Computed values

Zr-Ga compound Zr3Ga (space group Pm-3n) | r²SCAN | volume 20.8 Å³/atom
thallium cadmium uranium sulfide (Tl2CdUS4) (space group P2/m) | r²SCAN+rVV10 | volume 25.2 Å³/atom
La-Ni-Sn compound La2Ni2Sn (space group P4/mbm) | r²SCAN | volume 22.5 Å³/atom
Sr-Cr-In compound SrCrIn5 (space group P4/mmm) | r²SCAN | volume 25.9 Å³/atom
sodium indium chloride (Na5InCl8) (space group Cmmm) | r²SCAN+rVV10 | volume 24.4 Å³/atom
ordered Ge0.5Si0.5F3 (space group Fmmm) | r²SCAN+rVV10 | volume 15.5 Å³/atom
rubidium palladium oxide (Rb3Pd2O4) (space group Cmcm) | r²SCAN | volume 19.4 Å³/atom
La-Ru-In compound La6RuIn2 (space group P-62m) | r²SCAN | volume 31.9 Å³/atom
Mg30ZnVO32 (space group P4/mmm) | r²SCAN+U | volume 9.3 Å³/atom
aluminum antimonide (AlSb) (space group P42/mnm) | r²SCAN+rVV10 | volume 30.7 Å³/atom; vs measured: AlSb (F-43m): volume = 28.86 Å³/atom (diffraction)
Ba-La-In compound BaLaIn6 (space group Pmm2) | r²SCAN | volume 29.4 Å³/atom
Ba-In-Ga compound Ba3In3Ga8 (space group Immm) | r²SCAN | volume 24.8 Å³/atom
Sc-Zr-V-Ni compound ScZrVNi3 (space group R3m) | r²SCAN | volume 14.4 Å³/atom
Ba-Rh-Pt-Zn compound Ba2RhPtZn6 (space group Fm-3m) | r²SCAN | volume 23.2 Å³/atom
Ti-W-Ga compound Ti5WGa4 (space group P4/mmm) | r²SCAN | volume 15.7 Å³/atom
Ti-Ni-Rh compound Ti2NiRh2 (space group Cmc21) | r²SCAN | volume 14.1 Å³/atom
lanthanum magnesium palladium antimonide (La2MgPd3Sb4) (space group P-4m2) | r²SCAN | volume 23.7 Å³/atom
CaY3Zr2N6 (space group C2/m) | r²SCAN | volume 13.6 Å³/atom
Sc-Zr-Ru-Rh compound ScZrRuRh (space group F-43m) | r²SCAN | volume 16.9 Å³/atom
sodium calcium beryllium chloride (NaCaBeCl5) (space group C2/c) | r²SCAN+rVV10 | volume 24.6 Å³/atom
F3O4SV (space group Pbcn) | r²SCAN+rVV10 | volume 14.3 Å³/atom
Ni-Ir-Ga compound Ni5Ir2Ga (space group Fmmm) | r²SCAN | volume 12.0 Å³/atom
calcium nickel fluoride (CaNiF4) (space group C2/c) | r²SCAN+U | volume 12.4 Å³/atom
ordered FeSb0.5As1.5 (space group Pm) | r²SCAN | volume 17.2 Å³/atom